Calculated properties

1. hexagonal VSe (space group P63/mmc), -1% uniaxial strain along [0001]: DFT (PBEsol) (remark: not the ground state; without LO-TO splitting) maximum zone-center phonon frequency (no LO-TO splitting) 255 cm^-1
2. tetragonal LaRh2P2 (space group I4/mmm): HSEsol (remark: without LO-TO splitting) maximum zone-center phonon frequency (no LO-TO splitting) 381 cm^-1
3. tetragonal AlBAs2 (space group P-4m2), -0.75% biaxial strain in the (001) plane: DFT (PBEsol) (remark: without LO-TO splitting) maximum zone-center phonon frequency (no LO-TO splitting) 628 cm^-1
4. monoclinic TeO2 (space group C2), at 6 GPa: DFT (PBEsol) (remark: without LO-TO splitting) maximum zone-center phonon frequency (no LO-TO splitting) 705 cm^-1; vs measured: TeO2 (alpha-TeO2 tetragonal, P41212) at ambient pressure: highest zone-centre phonon = 784 cm⁻¹ (single crystal, polarized Raman)